DFT results

Ti3InN in Pm-3m
functional: r2SCAN meta-GGA
chroma in the L*a*b* color space: 3
L* value: 77
a* value: -2
b* component in CIE L*a*b* color space: -3
plasma energy (minimum over polarisation directions): 0.95 eV
ratio of the two largest principal plasma energies (smaller/larger): 0.97

GdZnAsO in P4/nmm
functional: HSE06 hybrid DFT
theoretical minimum direct band gap: 1.78 eV

ScFe$_{2}$Si$_{2}$ in Pbcm
functional: r2SCAN meta-GGA
crystallographic density D$_{x}$: 5.37 g/cm^3
formation energy with respect to competing phases: -45 meV per atom
cohesive energy of the solid: 5.11 eV/atom

Sr3Sn5O12 in Ia-3d
functional: HSE06 hybrid DFT
theoretical band gap: 0.0 eV

Be2Ge2Sb3P in C2
functional: r2SCAN meta-GGA
crystallographic density D$_{x}$: 5.01 g/cm^3
formation energy with respect to competing phases: 53 meV per atom
cohesive energy of the solid: 3.35 eV/atom

SrMg$_{14}$ZnO$_{16}$ in I4/mmm
functional: HSE06 hybrid DFT
magnetic moment per atom: 0.0 Bohr magnetons per atom

Ca$_{3}$PbSe$_{4}$ in Pmmm
functional: r2SCAN meta-GGA
volume: 27 Å³ per atom

Sc$_{2}$GeTe$_{4}$ in C2/m
functional: r2SCAN meta-GGA
r2SCAN-calculated ε$_{inf}$: 13.55

K$_{2}$NaInAs$_{2}$ in Ibam
functional: r2SCAN+rVV10
formation energy: -0.7 eV/atom

pyrite-type MgTe2 in Pa-3, (201) surface
functional: r2SCAN meta-GGA
surface energy: 0.4 J m⁻²

HgCd2S3 in Cmc21, temperature: 300, bands: hse06, carriers: holes, doping: 19
functional: strained cells' stresses (r2SCAN+rVV10)
P-wave modulus M as provided to AMSET: 82 GPa

La$_{4}$GeAsTe$_{2}$ in R$\bar{3}$m
functional: r2SCAN meta-GGA
a* − b*: -5.0

Heusler Ru$_{2}$MnGa
functional: r2SCAN meta-GGA
crystallographic density D$_{x}$: 10.26 g/cm^3
formation energy with respect to competing phases: -73 meV per atom
cohesive energy of the solid: 5.00 eV/atom
total DOS at the Fermi energy: 0.43 per eV per atom

Tl2SeBr2Cl4 in I4/m, (213) surface
functional: r2SCAN meta-GGA
surface energy: 0.1 J m⁻²

Cd2In2O5 in R3m
functional: r2SCAN meta-GGA
formation energy: -1.5 eV/atom

Ca2Co12P7 in P-6
functional: r2SCAN meta-GGA
B$_{0}$: 183 GPa

CuIn$_{2}$PS$_{2}$ in I$\bar{4}$m2
functional: r2SCAN+rVV10
largest eigenvalue of κ$_{lat}$ (r2SCAN, phonon BTE, T = 300 K): 9.91 W/m·K

Ca$_{2}$Pt$_{3}$Al$_{9}$ in Cmcm
functional: r2SCAN meta-GGA
volume: 17 Å³ per atom
measured: volume = 16.90 Å³/atom (293 K, diffraction)

MgSiAsP in I2$_{1}$2$_{1}$2$_{1}$
functional: Boltzmann equation in r2SCAN
off-diagonal fraction κ$_{OD}$/κ$_{L}$ at 300 K (BTE, r2SCAN): 0.62 %
r2SCAN Boltzmann-transport lattice thermal conductivity anisotropy (highest/lowest direction) at 300 K: 1.16
lattice contribution to the thermal conductivity along the least conducting axis at 300 K, calculated by solving the BTE with the r²SCAN functional: 16.45 W/m·K
mean phonon Γ/ω at 300 K (r2SCAN BTE): 0.59 %
r2SCAN BTE lattice thermal conductivity at 300 K, averaged over x, y and z: 17.66 W/m·K

molybdenum(III) sulfide (Mo$_{2}$S$_{3}$) in P2$_{1}$/m
functional: DFT (PBEsol)
formation energy: -0.8 eV/atom
measured: formation enthalpy = -98 kcal/mol (298 K)

Mg$_{4}$VO$_{5}$ in I4/m, start: r²SCAN
functional: spin-polarised G0W0@r2SCAN (with r2SCAN+U's spin-orbit coupling added)
r2SCAN+G0W0 band gap with SOC: 3.56 eV
splitting between majority- and minority-spin CBMs in r²SCAN-based G0W0 with spin-orbit interaction: 0.00 eV
r2SCAN+G0W0+SOC separation between the conduction band edge and the lowest unoccupied d state: 1.60 eV

ZrTa$_{2}$N in I4/mmm, spin-orbit: if heavy
functional: the Boltzmann equation for a metal (r2SCAN, scaled by Ziman's formula, with PBEsol's spin-orbit correction)
ρ$_{ph}$(77 K) from Ziman's resistivity formula: 3.97 uOhm cm

FeCo$_{6}$Ga$_{5}$ in Cmmm
functional: r2SCAN meta-GGA
crystallographic density D$_{x}$: 9.01 g/cm^3
formation energy with respect to competing phases: 20 meV per atom
cohesive energy of the solid: 4.12 eV/atom
total DOS at the Fermi energy: 0.31 per eV per atom

Cr$_{6}$O$_{11}$ in P$\bar{1}$
functional: HSE06 hybrid DFT
theoretical minimum direct band gap: 0.23 eV

ScTi$_{3}$N$_{4}$ in Pm$\bar{3}$m
functional: r2SCAN with the coupling to phonons
electronic heat capacity coefficient γ$_{el}$ (r2SCAN functional): 11.87 mJ/(mol K²)

NaBa$_{2}$O (011) in Cmme
functional: r2SCAN meta-GGA
remark: perhaps lowered by a distortion
surface energy: 0.3 J m⁻²

Ga4GeSb2Te in I-42m
functional: r2SCAN+rVV10
largest eigenvalue of κ$_{lat}$ (r2SCAN, phonon BTE, T = 300 K): 14.01 W/m·K

Mg2CdZn2Te5 in I-4m2
functional: r2SCAN meta-GGA
theoretical band gap: 1.9 eV

CaPdCu in Imma
functional: r2SCAN meta-GGA
formation energy: -0.5 eV/atom

BBN (BaBi$_{2}$Nb$_{2}$O$_{9}$) in I4/mmm
functional: a calculation of effective masses (r2SCAN on HSE06's structure, without spin-orbit coupling)
remark: or more
electron effective mass in the heaviest direction: 50 m0
hole effective mass in the heaviest direction: 50 m0

ordered Zr$_{0.5}$Ti$_{0.5}$F$_{3}$ in Fm$\bar{3}$m
functional: r2SCAN+U
max. atomic moment: 1.38 μ_B
spontaneous magnetization: 0.00 T
magnetic energy difference ΔE = E$_{other}$ − E$_{FM}$ (lowest-energy other order): -3 meV per magnetic atom

Ga2CS in I-42d
functional: r2SCAN meta-GGA
lattice thermal conductivity along the a axis at 300 K from the Boltzmann transport equation with r2SCAN: 21.11 W/m·K
lattice thermal cond. κ$_{latt}$ ∥ b (T = 300 K, r2SCAN, Boltzmann eq.): 21.11 W/m·K
r2SCAN BTE lattice thermal conductivity along c at 300 K: 29.24 W/m·K
Λ$_{50}$ at 300 K (phonon BTE, r2SCAN): 201.0 nm
average lattice thermal conductivity κ$_{L}$ at 300 K without isotope scattering (Boltzmann transport equation, r2SCAN): 24.49 W/m·K
4ph scattering rate Γ$_{4ph}$ normalised by the total rate for heat-carrying modes at 300 K (BTE with r2SCAN force constants): 4.3 %